{"formula": "rhombohedral Al2PAs", "sg": "R3m", "case": "Cd substituting for Al (CdAl) (next to 4 As), 1-in-16 replacement", "xc": "revPBE+D3(BJ)", "remark": "doubtful: the moment doesn't fit the electron count, so bands are partly filled on this k-mesh", "calculated width of the largest electronic gap close to EF [eV]": 0.996, "calculated HOMO-LUMO energy gap ΔEHL [eV]": 0.000}
{"formula": "rhombohedral Sn5S2Se3", "sg": "R-3m", "case": "(11-20)-oriented surface, 4.2 Å thick", "xc": "DFT-PBE", "surface energy γ [J m-2]": 0.11}
{"formula": "body-centered cubic Ta", "xc": "MACE-MPA-0 (machine-learned potential)", "Hill-averaged shear modulus GH [GPa]": 34.27, "Hill-averaged Young's modulus [GPa]": 97.33, "C11 [GPa]": 240.6, "C12 [GPa]": 184.0, "C44 [GPa]": 38.95, "Poisson's ratio (Hill)": 0.420, "measured": "shear modulus = 68.34 GPa (298 K, average of experimental values), Young's modulus = 190 GPa (bcc, 293 K), C11 = 261 GPa (cubic, single crystal, 298 K, adiabatic), C12 = 161 GPa (bcc, single crystal, 298 K), C44 = 82 GPa (single crystal, 300 K), Poisson's ratio = 0.35 (bcc, soft annealed)"}
{"formula": "trigonal Mg6SeTe5", "sg": "P3m1", "xc": "DFT-PBE", "lattice parameter a [Å]": 4.549, "cell length c [Å]": 22.18}
{"formula": "HfSn3Te2S6", "case": "nanosheet", "xc": "optB88-vdW", "remark": "doubtful: it includes the strain energy of another functional's geometry", "mixing energy relative to isostructural HfSn3S8 and HfSn3Te8 sheets [meV/atom]": 7.395}
{"formula": "trigonal SnGe", "sg": "P-3m1", "case": "(10-10)-oriented surface, 7.4 Å layer with hydrogen surface passivation", "xc": "DFT-PBEsol", "electron work function [eV]": 4.25}
{"formula": "CrBr3", "sg": "R-3", "case": "sheet, 2 layers", "xc": "rev-vdW-DF2", "calculated band gap [eV]": 1.42, "measured": "bulk CrBr3 (R-3): optical gap = 1.68 eV (4.2 K, optical absorption)"}
{"formula": "tetragonal HfTiO4", "sg": "I41/amd", "case": "(110)-oriented surface, 9.5 Å thick", "xc": "PET-OMAD-S (machine-learned potential)", "surface energy γ [J m-2]": 0.98}
{"formula": "tetragonal CoCu3", "sg": "P4/mmm", "xc": "MACE-MPA-0 (machine-learned potential)", "volume [A^3/atom]": 11.7}
{"formula": "monoclinic KO3Cl", "case": "Te substituting for Cl (TeCl), 1-in-8 replacement", "xc": "DFT-PBE", "total magnetic moment per cell [μB]": 1, "maximum local spin moment [μB]": 0.264}
{"formula": "t-ZrO2", "case": "(100)-oriented surface, 8.9 Å thick", "xc": "DFT-PBEsol", "remark": "doubtful: it includes the strain energy of another functional's geometry", "surface energy γ [J m-2]": 1.57, "measured": "ZrO2 (tetragonal, P42/nmc): mean surface energy = 0.9 J/m² (nanostructure, surface enthalpy, nanocrystalline samples, area from XRD crystallite size, oxide melt solution calorimetry)"}
{"formula": "A-type Y2O3", "sg": "P-3m1", "case": "(0001)-oriented surface, 17.7 Å thick", "xc": "WC", "VBM depth below vacuum [eV]": 6.34}
{"formula": "tetragonal In4Sb2AsP", "sg": "P-42m", "xc": "PET-OMat-S (machine-learned potential)", "bulk elastic modulus [GPa]": 43}
{"formula": "orthorhombic TaWCN", "sg": "Pmm2", "case": "neutral W-site vacancy (VW), 32 atoms/cell", "xc": "DFT-PBE", "mean radial shift ⟨Δr⟩ of the defect's first neighbours (negative if inward) [Å]": 0.117, "max. displacement of host atoms [Å]": 0.141}
{"formula": "zincblende InP", "case": "(110)-oriented surface, 6.3 Å thick", "xc": "PET-OMat-S (machine-learned potential)", "surface energy γ [J m-2]": 0.62, "measured": "surface energy = 0.86 J/m² ((110) face, fracture surface energy)"}
{"formula": "CuGaAl", "case": "slab model of the (110) surface, t ≈ 8 Å, outermost Al atoms replaced with In", "xc": "DFT-PBE", "electron work function [eV]": 4.39}
{"formula": "rhombohedral Zn3InAlO6", "sg": "R3m", "case": "neutral O-site vacancy (VO) (site 6 of 6), 33 atoms/cell", "xc": "DFT-PBEsol", "mean radial shift ⟨Δr⟩ of the defect's first neighbours (negative if inward) [Å]": -0.115, "max. displacement of host atoms [Å]": 0.253}
{"formula": "monoclinic WSSe", "sg": "C2/m", "case": "nanosheet, 2-layer", "xc": "rev-vdW-DF2", "cleaving energy [J m-2]": 0.39}
{"formula": "CaNiH3", "sg": "Pm-3m", "case": "Sr substituting for Ca, 1 in 8", "xc": "DFT-PBEsol", "lattice parameter a [Å]": 3.501, "average bond length at the dopant site (12 nearest neighbors) [Å]": 2.518, "volume change per atom [%]": 1.697}
{"formula": "L12 MnPt3", "sg": "Pm-3m", "case": "(111)-oriented surface, 6.7 Å thick", "xc": "DFT-PBEsol", "electronic DOS in a window of about ±0.2 eV centered on the Fermi energy [states/eV per atom]": 1.115, "spin polarization near EF [%]": 1.66, "maximum local spin moment [μB]": 3.939}
{"formula": "trigonal Ge3Sn", "sg": "P3m1", "case": "(11-20)-oriented surface, 8.3 Å layer with hydrogen surface passivation", "xc": "DFT-PBEsol", "E_vac − E_CBM [eV]": 3.52}
{"formula": "zinc-blende GaSb", "sg": "F-43m", "xc": "DFT-PBE", "calculated lowest direct bandgap [eV]": 0.328, "measured": "band gap = 0.72 eV (sphalerite)"}
{"formula": "monoclinic LaScGe2Si2", "sg": "P2", "xc": "DFT-PBE", "remark": "doubtful: the cell and its end members may not have kept one structure", "energy relative to the composition-weighted average of LaGeSi and ScGeSi in their I-4m2 forms [meV/atom]": 66.89}
{"formula": "monoclinic InSc3Al2N6", "sg": "Cm", "xc": "PET-OMat-S+D3(BJ) (machine-learned potential)", "θD from the mean sound velocity [K]": 507.1}
{"formula": "orthorhombic CsRbO2", "sg": "Imm2", "xc": "DFT-PBEsol", "min. optical phonon freq. at Γ (imag. as negative) [cm⁻¹]": 80.70}
{"formula": "BaSrF4", "sg": "Pmn21", "case": "neutral F vacancy (next to 3 Ba and 1 Sr), 24-atom cell, from the pure elements", "xc": "SevenNet-l3i5 (machine-learned potential)", "E_form [eV]": 5.82}
{"formula": "rhombohedral Bi7As", "sg": "R3m", "xc": "DFT-PBEsol", "density [g/cc]": 9.582, "average nearest-neighbor distance [Å]": 2.944, "lattice parameter a [Å]": 8.891, "cell length c [Å]": 11.68, "average distance d_avg from Bi to the 6 nearest atoms [Å]": 3.239, "average distance d_avg from As to the 6 nearest atoms [Å]": 3.232}
{"formula": "GaSe", "sg": "P-6m2", "xc": "PBE+D3(BJ)", "CBM effective mass [m_e]": 0.11, "measured": "GaSe (phase not stated): electron mass = 0.5 m_e (in the basal plane, indirect-gap conduction band minimum)"}
{"formula": "monoclinic Y2ScGaAlN5", "sg": "Cm", "xc": "DFT-PBEsol", "reciprocal of the direction-averaged inverse hole effective mass [m_e]": 0.490, "energy relative to the composition-weighted average of Y3GaAlN5 and Sc3GaAlN5 in their Cm forms [meV/atom]": 22.44}
{"formula": "orthorhombic Co4HfZrSi3Ge", "sg": "Amm2", "xc": "DFT-PBE", "volume [A^3/atom]": 13.9}
{"formula": "orthorhombic TiVS2", "sg": "Pmc21", "xc": "DFT-PBEsol", "volume [A^3/atom]": 13.8}
{"formula": "antifluorite Li2Se", "sg": "Fm-3m", "xc": "DFT-r2SCAN", "calculated lowest direct bandgap [eV]": 4.101}